DFT results

compound & symmetry & case & theory & remark & result & experiment \\
\hline
CaRh3GaGe & P-6m2 & - & optB88-vdW & doubtful & average DOS within approximately ±0.2 eV of the Fermi level 0.573 states/eV per atom & - \\
Sr$_2$IrGe & R3m, no. 160 & lattice parameters set to Sr$_2$NiGe values & HSE06 & - & average DOS within approximately ±0.2 eV of the Fermi level 0.699 states/eV per atom; avg. Fermi velocity v$_F$ 4.640 10⁵ m/s & - \\
Ti$_2$BP & P6$_3$/mmc, no. 194 & - & LDA & - & average DOS within approximately ±0.2 eV of the Fermi level 0.313 states/eV per atom & - \\
iridium (Ir) & R$\bar{3}$m, no. 166 & - & HSE06 & - & average DOS within approximately ±0.2 eV of the Fermi level 0.812 states/eV per atom; avg. Fermi velocity v$_F$ 6.648 10⁵ m/s & - \\
IrPdCuGa & F-43m & at 2.5 GPa & HSE12s & - & average DOS within approximately ±0.2 eV of the Fermi level 0.257 states/eV per atom; avg. Fermi velocity v$_F$ 7.656 10⁵ m/s & - \\
Sc4Zr2In2ON & I4/mmm & - & LDA & - & average DOS within approximately ±0.2 eV of the Fermi level 0.624 states/eV per atom & - \\
full-Heusler FeCo$_2$Ga & - & - & SOGGA & - & average DOS within approximately ±0.2 eV of the Fermi level 0.290 states/eV per atom; avg. Fermi velocity v$_F$ 5.849 10⁵ m/s; near-E$_F$ spin polarization 49.64 %; largest atomic spin magnetic moment 2.723 Bohr magnetons & - \\
In$_2$SnPb & I$\bar{4}$m2, no. 119 & +1% [010] uniaxial strain & SOGGA & - & average DOS within approximately ±0.2 eV of the Fermi level 0.528 states/eV per atom; strain energy 0.178 meV/atom; σ (uniaxial, tension positive) 0.239 GPa & - \\
BaCdIn$_3$ & I$\bar{4}$m2, no. 119 & +1% [100] uniaxial strain & PBEsol & - & average DOS within approximately ±0.2 eV of the Fermi level 0.345 states/eV per atom; strain energy 0.485 meV/atom; σ (uniaxial, tension positive) 0.393 GPa & - \\
RuAl3 & P-3m1 & - & revTPSS & - & average DOS within approximately ±0.2 eV of the Fermi level 0.553 states/eV per atom & - \\
Sc$_4$P$_3$Se & Pm$\bar{3}$m, no. 221 & - & PBEsol & - & average DOS within approximately ±0.2 eV of the Fermi level 0.205 states/eV per atom; shear modulus (VRH average) 67.98 GPa; Hill-averaged Young's modulus 167.3 GPa; single-crystal elastic constant C11 238.4 GPa; single-crystal elastic constant C12 35.83 GPa; single-crystal elastic constant C44 51.80 GPa & - \\
CaZnAl$_4$ & F$\bar{4}$3m, no. 216 & - & r2SCAN & - & average DOS within approximately ±0.2 eV of the Fermi level 0.425 states/eV per atom; unscreened plasma energy averaged over polarisation directions 6.264 eV; direction-averaged ρλ 11.48 10⁻¹⁶ Ω m² & - \\
NbPtSi$_2$ & P4/nmm, no. 129 & - & optB86b-vdW & - & average DOS within approximately ±0.2 eV of the Fermi level 0.511 states/eV per atom & - \\
MnSiAl & P42/mmc & - & HSE12s & - & average DOS within approximately ±0.2 eV of the Fermi level 0.334 states/eV per atom; near-E$_F$ spin polarization 4.26 %; largest atomic spin magnetic moment 3.883 Bohr magnetons & - \\
Cu$_2$PtNi & Pmmm, no. 47 & lattice parameters set to Ru$_2$PtNi values & PBEsol & doubtful: the average over energy may be far from the value at the Fermi level itself, and can even change the other way & average DOS within approximately ±0.2 eV of the Fermi level 1.394 states/eV per atom & - \\
Cu2As & Fm-3m & on the lattice of Rh2As & HSE06 & - & average DOS within approximately ±0.2 eV of the Fermi level 0.303 states/eV per atom; avg. Fermi velocity v$_F$ 10.43 10⁵ m/s & - \\
ε-Ti2N & P42/mnm & -2% biaxial strain in the (110) plane & r2SCAN & - & average DOS within approximately ±0.2 eV of the Fermi level 0.441 states/eV per atom; strain energy 16.34 meV/atom; average in-plane normal stress (+ tensile, − compressive) -11.01 GPa & - \\
AgYScAl & F-43m & - & PBEsol & - & average DOS within approximately ±0.2 eV of the Fermi level 0.881 states/eV per atom; avg. Fermi velocity v$_F$ 2.646 10⁵ m/s; shear modulus (VRH average) 30.38 GPa; Hill-averaged Young's modulus 80.69 GPa; single-crystal elastic constant C11 99.50 GPa; single-crystal elastic constant C12 67.50 GPa & - \\
CoPt7 & Fm-3m & - & r2SCAN & doubtful & average DOS within approximately ±0.2 eV of the Fermi level 0.970 states/eV per atom; near-E$_F$ spin polarization -15.12 % & - \\
alpha-titanium & P6$_3$/mmc, no. 194 & - & r2SCAN & - & average DOS within approximately ±0.2 eV of the Fermi level 0.934 states/eV per atom; avg. Fermi velocity v$_F$ 3.111 10⁵ m/s; unscreened plasma energy averaged over polarisation directions 3.907 eV; intraband plasma frequency ω$_p$ (E ∥ ab) 3.849 eV; unscreened plasma frequency along c 4.021 eV; direction-averaged ρλ 12.03 10⁻¹⁶ Ω m² & plasma energy = 2.52 eV (Drude fit by eye to infrared optical constants) \\
Ag$_2$HgSbTe$_4$ & I$\bar{4}$2m, no. 121 & - & LDA & - & average DOS within approximately ±0.2 eV of the Fermi level 0.439 states/eV per atom & - \\
Ca$_3$MgCu$_2$ & P4/mmm, no. 123 & +1% (100) biaxial strain & PBEsol+D3(BJ) & - & average DOS within approximately ±0.2 eV of the Fermi level 0.831 states/eV per atom & - \\
NbW$_3$CN$_3$ & Pmm2, no. 25 & - & r²SCAN+SOC & - & average DOS within approximately ±0.2 eV of the Fermi level 0.363 states/eV per atom & - \\
La2CuO2 & I4/mmm & - & PBEsol & - & average DOS within approximately ±0.2 eV of the Fermi level 0.412 states/eV per atom; shear modulus (VRH average) 16.34 GPa; Hill-averaged Young's modulus 44.84 GPa; single-crystal elastic constant C11 118.5 GPa; single-crystal elastic constant C12 39.75 GPa; single-crystal elastic constant C13 31.98 GPa & - \\